Task: estimate the r2SCAN+rVV10 result for ReMoSe4 [Cmm2, no. 35].
Answer: enthalpy of formation -0.45 eV per atom

Task: estimate the HLE16 result for AlAsO4 (aluminum arsenate) [C2221, no. 20] (-3% (001) biaxial strain, out-of-plane dimension fixed).
Answer: calculated bandgap energy 5.02 eV

As measured, Bi2S3 (Pnma) has a volume of 25.36 Å³/atom (diffraction).
Q: What does PET-MAD-S 1.6+D3(BJ) (machine-learned potential) give for Bi2S3 (bismuth sulfide) [P21/c, no. 14]?
A: The mean atomic volume is 25.7 Å3/atom.

Experimentally, unstrained La2O3 (P-3m1) has a band gap of 6.0 eV (indirect, approximate).
Q: What does HSE06 give for La2O3 [Pnma] (-1% biaxial strain in the (100) plane)?
A: The calculated bandgap energy is 3.79 eV.

Task: estimate the EAM (force field) result for PtPd2Cu9 [I4/mmm, no. 139] (I4/mmm ordering, 56% unlike pairs).
Answer: energy relative to the ordered P4/mmm structure 6.003 meV per atom

Q: What does r2SCAN give for Ta5Sb [Cmmm, no. 65]?
A: The mean atomic volume is 18.4 Å3/atom.

Q: What does HSE06 give for Fe2Mg2OTe3 [P-4m2, no. 115] (collinear uudd ordering)?
A: The highest spin moment of any atom is 3.422 μB.

Task: estimate the HSE12s result for an atomically thin sheet of Sn4Se3Te (strained +0.75% along both in-plane axes).
Answer: calculated bandgap energy 1.49 eV

Q: What does r2SCAN give for NiFeCo6 [Cmmm, no. 65]?
A: The min. optical phonon freq. at Γ (imag. as negative) is 112.6 cm-1.

Task: estimate the HSE06 result for YScRh2Te2 [P-4m2].
Answer: calculated bandgap energy 0.92 eV

Q: What does Stillinger-Weber (force field) give for Cd3HgS2Te2 [Pmm2, no. 25] (remark: without LO-TO splitting)?
A: The ω_max(Γ) is 365 cm-1.

Task: estimate the HSE06 result for MgCd2Sc6Al3 [C2/m, no. 12].
Answer: enthalpy of formation -0.38 eV per atom

Task: estimate the rev-vdW-DF2 result for ScHOSe [Cmc21, no. 36] (remark: doubtful).
Answer: effective mass of electrons 1.76 m_0

Q: What does SevenNet-l3i5 (machine-learned potential) give for In3Ga2Sb5 [I-4m2, no. 119]?
A: The mean atomic volume is 33.8 Å3/atom.

Task: estimate the MVS result for Ca3SeTe2 [P-3m1, no. 164].
Answer: effective mass of electrons 0.37 m_0

Task: estimate the r2SCAN result for NaHTe [P21/m, no. 11].
Answer: min. optical phonon freq. at Γ (imag. as negative) 36.09 cm-1, direction-averaged optical dielectric constant 4.125 and n_∞ (orientational average) 2.031

Q: What does r2SCAN give for Cu3ZnAl2 [P4/mmm, no. 123]?
A: The density of states within about 0.2 eV of the Fermi energy is 0.197 states/eV per atom.

Task: estimate the r2SCAN result for Mo4Pd3Pt [Fmm2, no. 42].
Answer: density of states within about 0.2 eV of the Fermi energy 0.749 states/eV per atom

Q: What does r2SCAN+rVV10 give for GeSn3S7Te [P3m1] (on the lattice of HfSn3S7Te)?
A: The density of states within about 0.4 eV of the Fermi energy is 0.156 states/eV per atom.

Q: What does r2SCAN+SOC give for Y2Cu4As5 [I4/mmm] (+1.6% uniaxial strain along [110])?
A: The mean atomic volume is 17.9 Å3/atom.

Task: estimate the LDA result for MgLa2HfO6 [R-3, no. 148].
Answer: m_h* (harmonic average over directions) 1.061 m_0

Task: estimate the LDA result for CdPb4S5 [I4/mmm, no. 139] (ε_[100] = -2%, uniaxial).
Answer: calculated bandgap energy 0.38 eV

Q: What does r2SCAN give for HfMnRhGe [F-43m, no. 216]?
A: The mean atomic volume is 14.4 Å3/atom.

Q: What does PET-OMat-S (machine-learned potential) give for MgZr4N5 [I4/m, no. 87]?
A: The bulk modulus B is 221 GPa.